DFT results

DFT-PBEsol predicts that Pb6CdSe7 (I4/mmm) has a theoretical direct gap Eg,dir of 0.312 eV.
DFT-r2SCAN gives LaAgSb2 (#129) a lowest optical phonon frequency at Γ (imaginary shown as negative) of 40.76 cm⁻¹.
DFT-r2SCAN gives Ag2CdGeSeTe3 (#8) (+2% uniaxial strain along [100]) a cell volume per atom of 30.9 A^3/atom.
AM05 predicts that MgHgZnSe3 (#156) has a theoretical electronic band gap of 0.31 eV.
DFT-PBEsol predicts that ZrCoNiSi2 (#119) (+2% uniaxial strain along [001]) has a net magnetization of 0.00 μB/atom.
DFT-r2SCAN predicts that Mn2RhIn (#216) (remark: not the ground state) has a theoretical density of 8.575 g/cm3, a ⟨dNN⟩ of 2.741 Å, a unit-cell edge length a of 6.331 Å and a ⟨d⟩ from the Rh site to its 8 NNs of 2.741 Å.
SevenNet-0 (machine-learned potential) predicts that NaCaCO3F (P-6m2) has a cell volume per atom of 13.9 A^3/atom.
DFT-PBEsol predicts that AuGeTe4 (#12) (-1.2% biaxial strain in the (010) plane) has a lowest optical phonon frequency at Γ (imaginary shown as negative) of 48.47 cm⁻¹.
r2SCAN+SOC predicts that Ti2TaAu (#40) (remark: doubtful: it includes the strain energy of another functional's geometry) has an E_f of -0.35 eV atom⁻¹.
DFT-r2SCAN predicts that Pt (#139) has a phonon-limited in-plane resistivity ρab at 300 K of 5.396 μΩ·cm, a phonon-limited electrical resistivity ρc at 300 K of 4.349 μΩ·cm, an electron-phonon coupling constant λ of 0.442 and an average distance an electron travels between collisions at 300 K of 9.096 nm. Measurements on Pt (Fm-3m) find a resistivity of 10.7 μΩ cm (293 K), a resistivity of 10.5 μΩ cm (bulk value) and an electron–phonon coupling constant of 0.6 (empirical, from tunnelling, Tc and specific heat).
PET-OMAD-S+D3(BJ) (machine-learned potential) gives 3R-GaSe a cell volume per atom of 22.9 A^3/atom. In experiments on GaSe (P63/mmc), the volume is 24.24 Å³/atom (diffraction).
HSEsol+SOC predicts that Ti3Pt (Pm-3n) (-1% biaxial strain in the (111) plane) has a density of states within about 0.2 eV of the Fermi energy of 0.835 states/eV per atom, a strain energy per atom of 2.245 meV/atom and a direction-averaged in-plane stress σip (positive for tension) of -2.390 GPa.
rSCAN predicts that rock-salt NaCl (Fm-3m) (+1.6% biaxial strain in the (110) plane) has a strain energy per atom of 0.787 meV/atom and a direction-averaged in-plane stress σip (positive for tension) of 0.623 GPa.
HISS gives BaGe2 (#164) (remark: without LO-TO splitting) a maximum zone-center phonon frequency (no LO-TO splitting) of 230 cm⁻¹.
PET-OMat-S+D3(BJ) (machine-learned potential) gives C2H6Zn (#14) a lowest optical phonon frequency at Γ (imaginary shown as negative) of 62.59 cm⁻¹.
DFT (LDA) gives ordered Rb0.5K0.5O (#15) a lowest optical phonon frequency at Γ (imaginary shown as negative) of 72.02 cm⁻¹.
HSEsol+SOC gives NaKAuAs (Ama2) an incompressibility of 28 GPa.
DFT-PBEsol predicts that AuCu2AsTe4 (#121) has a lowest optical phonon frequency at Γ (imaginary shown as negative) of 37.49 cm⁻¹.
DFT-PBEsol gives CuZnScSe3 (Cm) (remark: doubtful) an average high-frequency dielectric constant of 8.952 and a direction-averaged n(0) of 2.992.
DFT-PBEsol gives MgLiCuSnS4 (#82) a cell volume per atom of 20.9 A^3/atom.
DFT (LDA) gives TeSe (C2) a mixing energy relative to Te and Se in the P3121 structure of -8.798 meV/atom.
DFT-PBEsol gives ordered Cd0.25Zn0.75Se0.75Te0.25 (#8) a harmonic mean of the directional hole effective masses of 0.187 m_e, a Voigt–Reuss–Hill shear modulus of 21.95 GPa, an aggregate Young's modulus Y (VRH) of 58.14 GPa, a maximum phonon frequency at Γ (simulation cell) of 202.1 cm⁻¹, a Poisson's ratio νH in the Hill approximation of 0.324 and a speed of sound (longitudinal, polycrystalline) of 3.892 km s⁻¹.
DFT-HSE06 gives Sc2HfNbGe2 (#115) an incompressibility of 113 GPa.
DFT-HSE06 gives NaCl-type InSb a density of states within about 0.4 eV of the Fermi energy of 0.519 states/eV per atom.